Calculated properties

Calculations on aluminum tantalate (Cmmm, orthorhombic) with DFT (r2SCAN) yield a volume of 10.3 Å³ per atom. As measured, AlTaO4 (C2/m) has a volume of 11.73 Å³/atom (diffraction). With DFT (r2SCAN), we obtain for BaPbAs (P4/nmm) a volume of 35.6 Å³ per atom. With DFT (r2SCAN), we obtain for Ba2InPuO6 (Fm-3m) a volume of 15.6 Å³ per atom. Calculations on Ca2Zn2P2Te (R-3m, rhombohedral) with r2SCAN+rVV10 yield a volume of 22.2 Å³ per atom. With r2SCAN+U, we obtain for MoO(PO4) (Cc, monoclinic) a volume of 12.4 Å³ per atom. In experiments on it, the volume is 12.23 Å³/atom (300 K, diffraction). Calculations on K2NiBr6 (P2_1/c, monoclinic) with r2SCAN+rVV10 yield a volume of 30.1 Å³ per atom. Calculations on Ce10Co2Si5 (I422, tetragonal) with DFT (r2SCAN) yield a volume of 24.2 Å³ per atom. Calculations on zircon-type ScAsO4 (I41/amd) with hybrid DFT (HSE06) yield a volume of 11.5 Å³ per atom.